Calculated properties

DFT-PBE predicts that Hf₅CN₄ (space group #12) (under uniaxial strain of -1% in the [010] direction) has a lattice constant a of 10.73 Å, a lattice constant b of 3.191 Å, a lattice constant c of 7.923 Å, a density of 13.53 g/cm³, a mean distance to the nearest neighbour of 2.252 Å and a shortest distance from Hf to its first shell of neighbours of 2.246 Å.
optB88-vdW predicts that an isolated sheet of ZrNBr (biaxial in-plane strain ε = +2%) has an energy relative to the unstrained cell of 10.12 meV/atom and a mean in-plane stress, positive in tension of 3.140 N/m.
DFT-PBE predicts that Al₂GaAs₃ (space group #119) has a formation energy of -0.43 eV/atom.
DFT-PBEsol predicts that YLuO₃ (space group #164) has a mean electron effective mass of 0.82 m_e.
BLYP gives KBiO₂ (space group #166) a hole mass (harmonic mean over directions) of 2.469 m_e.
LAK gives lonsdaleite (C) a volume of 5.7 Å³/atom. In the lab, C (P63/mmc) shows a volume of 5.66 Å³/atom (diffraction).
PET-OMat-S (machine-learned potential) predicts that Mg₂CdZn₅Se₈ (space group #160) has a formation energy of -0.82 eV/atom.
DFT (LDA) predicts that BaCaHf₂O₆ (space group #6) has a volume of 13.7 Å³/atom.
DFT-PBE gives RuFe₃Si₄ (space group #146) a bulk modulus of 217 GPa.
DFT-PBE gives Sm₂YCdZn₄ (space group #166) (-3% strain along the [0001] axis, no transverse cell relaxation) a net magnetic moment of 1.50 μB/atom.
DFT (r2SCAN) predicts that ordered Si₀.₅Ge₀.₂₅Sn₀.₂₅ (space group #115) (under uniaxial strain of -2% in the [001] direction) has an energy relative to the unstrained cell of 2.964 meV/atom and a uniaxial stress, positive in tension of -1.913 GPa.
MACE-MPA-0 (machine-learned potential) predicts that Cu₂PbGeO₄ (space group #164) has a volume of 14.3 Å³/atom.
WC predicts that Cs₂PbCdCl₆ (space group #123) has a mean electron effective mass of 0.37 m_e.
PET-MAD-S 1.6 (machine-learned potential) gives NbW₂MoSi₈ (space group #10) ((010) biaxial strain, ε∥ = +2.25%, ε⊥ = 0) an energy relative to the unstrained cell of 18.88 meV/atom and a mean in-plane stress, positive in tension of 9.528 GPa.
DFT (LDA) gives Al₃As₂Sb (space group #156) a bulk modulus of 68 GPa.
HSE06@PBE predicts that K₄CdP₂ (space group #166) (under uniaxial strain of -0.8% in the [112̄0] direction) has a calculated band gap of 1.45 eV.
DFT (LDA) gives Al3B5N8 (space group Pm) (remark: doubtful: it includes the strain energy of another functional's geometry) a formation energy of -1.10 eV/atom.
GW (G0W0@LDA) gives galena (PbS) (space group Fm-3m) a calculated smallest direct gap of 0.607 eV. Measurements on it find a smallest direct gap of 0.41 eV (rocksalt, 300 K, direct).
GLLB-SC predicts that B₄P₂AsSb (space group #25) has a calculated smallest direct gap of 1.150 eV.
DFT-PBEsol gives K2Te3 (space group Pnma) (+1.2% shear strain between [010] and [001]) a mean distance to the nearest neighbour of 3.098 Å, a shortest distance from K to its first shell of neighbours of 3.465 Å and a longest distance from K to its first shell of neighbours of 3.912 Å.
PBE+D3(BJ) predicts that CuCl2 (space group Fm-3m) has a density of states within about 0.2 eV of the Fermi level of 1.578 states/eV per atom, a mean Fermi velocity of 1.684 10⁵ m/s and an energy relative to the P4/mmm structure of 195.2 meV/atom.
EAM (force field) predicts that Fe₅Co₃Pt₂ (space group #166) has a volume of 11.6 Å³/atom.
DFT-PBEsol predicts that CuS (space group #131) has a density of states within about 0.2 eV of the Fermi level of 0.380 states/eV per atom and a mean Fermi velocity of 6.411 10⁵ m/s.
DFT (LDA) gives Gd₂RuMnO₆ (space group #225) (at the lattice parameters of La₂RuMnO₆) a net magnetic moment of 1.79 μB/atom.
DFT-PBEsol predicts that ZnGeN2 (space group P3m1) has a density of 5.983 g/cm³, a mean distance to the nearest neighbour of 1.873 Å, a lattice constant a of 3.172 Å, a lattice constant c of 5.289 Å and a shortest distance from Zn to another atom of 1.962 Å.
DFT-PBE predicts that ordered Ga₀.₇₅Al₀.₂₅N (space group #156) has a volume of 11.5 Å³/atom.
SevenNet-l3i5 (machine-learned potential) predicts that LaLuGa₂O₆ (space group #121) has a lowest optical phonon at the zone centre (negative if imaginary) of -192.7 cm⁻¹.
DFT-PBE predicts that LiAu₂P₂ (space group #139) has a formation energy of -0.12 eV/atom.
AM05 predicts that Rh (space group P63/mmc) (remark: doubtful) has a mean Fermi velocity of 4.208 10⁵ m/s.
Tersoff (force field) gives ZnO (space group #216) an energy relative to the wurtzite structure of 0.00 meV/atom.
DFT-PBE gives CoNi₃Cu₈ (space group #221) a formation energy of 0.49 eV/atom.
r²SCAN+rVV10 gives RuO₄ (space group #15) a calculated smallest direct gap of 2.608 eV.